First-principles data

Q: What does PET-OMAD-S (machine-learned potential) give for Sn₂S₂SeTe in P3m1 (P3m1 ordered phase, 20% dissimilar pairs) (remark: doubtful: it includes the strain energy of another functional's geometry)?
A: The enthalpy of formation is -0.29 eV per atom.

Q: What does PBEsol give for VTi₂HfS₈ in P2/m?
A: The avg. NN distance at the S site (3 neighbors) is 2.409 Å.

Task: estimate the PBE result for FeBiO₂S in P4mm (+1.5% [110] uniaxial strain).
Answer: V/N 16.6 Å3/atom

Q: What does PBEsol give for TaHf in Cmmm (sheared by +3% between the [001] and [010] axes)?
A: The D(E) averaged from about 0.2 eV below to about 0.2 eV above E_F is 1.696 states/eV per atom and the avg. Fermi velocity v_F is 4.016 10⁵ m/s.

Q: What does PBE give for HfTi2MoSi4 in Pmm2?
A: The V/N is 15.6 Å3/atom.

Task: estimate the PBE result for ordered Ta₁.₅Nb₁.₅Si₂ in Amm2 (-1.6% (001) biaxial strain).
Answer: V/N 15.6 Å3/atom

Task: estimate the PBE result for AlIn₂AsSb₂ in Imm2 (-3% (001) biaxial strain) (remark: without LO-TO splitting).
Answer: top zone-centre optical mode 320 cm⁻¹

Q: What does PBE give for Zr5Mn5Si6 in P31m?
A: The D(E) averaged from about 0.4 eV below to about 0.4 eV above E_F is 0.732 states/eV per atom, the spin polarisation near the Fermi level is -8.19 % and the maximum spin magnetic moment on a single atom is 2.862 Bohr magnetons.

Q: What does PBE give for Ga₂AlYN₄ in Pm?
A: The K_0 is 148 GPa.

Q: What does GFN1-xTB (tight binding) give for ordered Sn₀.₂Si₀.₈C in I-4m2?
A: The K_0 is 196 GPa.

Task: estimate the rev-vdW-DF2 result for WSnO₅ in Pmc2₁.
Answer: V/N 15.5 Å3/atom

Q: What does PBE give for TiZnMnO₄ in Imma (-1.5% [001] uniaxial strain)?
A: The lattice parameter a is 6.025 Å, the b-axis length is 6.059 Å, the lattice parameter c is 8.687 Å, the calculated density is 4.864 g/cm³, the mean nearest-neighbour (NN) spacing is 2.009 Å and the minimum first-shell distance around O is 1.980 Å.

Task: estimate the PBE result for TiZrPb₂O₆ in Pmm2 (+1% (010) biaxial strain).
Answer: E_strain 0.994 meV/atom and direction-averaged in-plane stress σ_ip (positive for tension) 1.283 GPa

Q: What does PBEsol give for PdCoFe₂ in P4/mmm (-1.5% (001) biaxial strain)?
A: The V/N is 12.1 Å3/atom.

Q: What does PBE give for ordered Sn₀.₅Ge₀.₅C₄ in R3m?
A: The enthalpy of formation is 1.10 eV per atom.

Q: What does PBE give for Mg7Mn in Fm-3m (remark: not the ground state; without LO-TO splitting)?
A: The top zone-centre optical mode is 277 cm⁻¹.

Task: estimate the LDA result for Ni₃CoSi₈ in Pm-3m (+1% (001) biaxial strain) (remark: doubtful).
Answer: D(E) averaged from about 0.4 eV below to about 0.4 eV above E_F 0.197 states/eV per atom

Q: What does PET-OMat-S (machine-learned potential) give for RuS2 in Pnnm (remark: without LO-TO splitting)?
A: The top zone-centre optical mode is 467 cm⁻¹.

Task: estimate the LDA result for magnesite (MgCO₃) in R-3c.
Answer: effective mass of electrons 1.15 m_e

Task: estimate the PBE result for alpha-ZrSi in Pnma.
Answer: D(E) averaged from about 0.2 eV below to about 0.2 eV above E_F 0.263 states/eV per atom

Task: estimate the revTPSS result for Co₂RhIr in R-3m (sheared by +2.25% between the [0001] and [1-100] axes).
Answer: theoretical bandgap 0.00 eV

Q: What does PBEsol give for Ni₃Fe₄ in Immm (-2.4% (001) biaxial strain)?
A: The net spin moment is 1.68 μ_B/atom.

Task: estimate the PBEsol result for BNO₄ in I-4 (remark: without LO-TO splitting).
Answer: top zone-centre optical mode 974 cm⁻¹

Q: What does PBE give for Ag2PbO2 in C2/c (+1.5% biaxial strain in the (001) plane)?
A: The V/N is 19.0 Å3/atom.
Experimentally, unstrained Ag2PbO2 (C2/c) has a volume of 17.34 Å³/atom (diffraction).